We ran r2SCAN on Hf2YN3 (P63mc) and found that its density is 10.85 g/cm³, its cohesive energy is 7.14 eV/atom and its states at Fermi level is 0.128 per eV per atom.
When ScKO2 (R-3m) is calculated with r2SCAN, the bulk modulus is 109 GPa.
When CrFeTeO6 (P42nm) is calculated with r2SCAN+U, the density is 5.76 g/cm³ and the energy above competing phases is 2 meV/atom.
When Zr2PS2 (R-3m) is calculated with r2SCAN, the resistivity at 300 K is 104 μΩ cm.
We ran r2SCAN+DMFT at 600 K with a fixed double counting, paramagnetic, from the conductivity under 0.5 eV on FeMn3Ge2 (Amm2) (double counting: fixed, bands: r2scan, kelvin: 600, wavelength: 5000) and found that its plasma energy of the conductivity under 0.5 eV by DMFT is 3.66 eV.
We ran r2SCAN on Y3S4 (Cmmm) and found that its density is 3.90 g/cm³, its energy above competing phases is 10 meV/atom, its cohesive energy is 5.83 eV/atom and its states at Fermi level is 0.23 per eV per atom.
When PdMgCa (Pnma) is calculated with r2SCAN, the volume is 22 Å³ per atom.
When Nb2Mg3O8 (C2/m) is calculated with r2SCAN, the lattice thermal conductivity along a at 300 K by the Boltzmann equation in r2SCAN is 11.31 W/(m K), the lattice thermal conductivity along b at 300 K by the Boltzmann equation in r2SCAN is 10.85 W/(m K), the lattice thermal conductivity along c at 300 K by the Boltzmann equation in r2SCAN is 10.52 W/(m K), the free path beyond which half of the heat is carried at 300 K by the Boltzmann equation in r2SCAN is 54.4 nm, the mean lattice thermal conductivity with one isotope of each element at 300 K by the Boltzmann equation in r2SCAN is 10.73 W/(m K) and the share of the heat-carrying phonons' scattering that is by four-phonon collisions at 300 K by the Boltzmann equation in r2SCAN is 2.9 %.
When RuMg2Si2 (C2/m) is calculated with r2SCAN, the volume is 16 Å³ per atom.
When GaTi2C MAX phase is calculated with r2SCAN, the shear modulus is 119 GPa and the Young's modulus is 283 GPa.
We ran r2SCAN on BaRhCu2 (R3m) and found that its energy of formation is -0.1 eV per atom.
When Zr3N2 (R-3c) is calculated with r2SCAN, the resistivity at 300 K of a square wire 8 nm wide in r2SCAN, with any correction for spin-orbit coupling is 42.0 μΩ cm, the Drude lifetime of the electrons at 300 K in r2SCAN, with any correction for spin-orbit coupling is 11.6 fs, the phonon-limited resistivity at 77 K by Ziman's formula is 4.46 μΩ cm, the plasma energy in r2SCAN, with any correction for spin-orbit coupling is 3.08 eV, the rise of the phonon-limited resistivity with temperature at 300 K in r2SCAN, with any correction for spin-orbit coupling is 0.415 % per K and the ratio of the highest to the lowest resistivity by direction in r2SCAN, with any correction for spin-orbit coupling is 1.87.
When AlIn2P3 (I-4m2) is calculated with HSE06, the energy of formation is -0.5 eV per atom.
We ran r2SCAN on the perovskite CrMn2SbO6 (101) surface and found that its surface energy is 1.0 J/m².
We ran DD-r2SCANH with spin-orbit coupling on cubic spinel zinc orthogermanate and found that its excess of the least direct gap over the band gap by DD-r2SCANH is 0.00 eV.
When NaMg3(HAsO4)2(AsO4) (C2/c) is calculated with r2SCANh, of the electrons alone, at long wavelengths, the birefringence is 0.055 and the refractive index is 1.658.
We ran HSE06, without spin-orbit coupling on LiMgPdSn-type AlCoFeTi and found that its calculated band gap in the photodiode is 1.45 eV.
When MgSbF5 (C2/c) is calculated with an optimally tuned hybrid with spin-orbit coupling, the calculated band gap is 8.2 eV.
When delafossite copper indium oxide (R-3m) is calculated with HSE06, the electronic permittivity is 4.34, the lowest optical vibration at Γ is 126 cm⁻¹ and the highest vibration at Γ, with the longitudinal shift is 721 cm⁻¹.
When α-PbO2-type germanium oxide is calculated with r2SCANh, the net moment is 0.0 μB per atom.
We ran r2SCAN on the PtCd6O8 (111) surface (Fm-3m) (remark: may be polar) and found that its surface energy is 1.4 J/m².
We ran an index that was given by hand on Bi6La5Sr (C2/m) (gap: HSE06) (remark: with an index that was given by hand) and found that its mask's difference in best focus between two pitches is 6.2 nm, its thickness for an optical density of 3 at 193 nm is 47 nm, its contrast of the mask's dense lines is 95.4 %, its film's refractive index n at 193 nm is 2.00 and its film's extinction coefficient k at 193 nm is 2.23.
We ran r2SCAN on Cu5Na8O10 (Cm) and found that its net moment is 0.0 μB per atom.
When molybdenum(IV) selenide (MoSe2) (R3m) is calculated with G₀W₀@r2SCAN, the calculated band gap by G0W0, as the ionisation rates use it is 1.04 eV, the holes' onset of fast impact ionisation by G0W0 is 4.0 eV and the lifetime of electrons 15 eV above the conduction bottom by G0W0 is 0.53 fs. As measured, MoSe2 (R3m) has an optical gap of 1.54 eV (nanostructure, 1 layer, photoluminescence).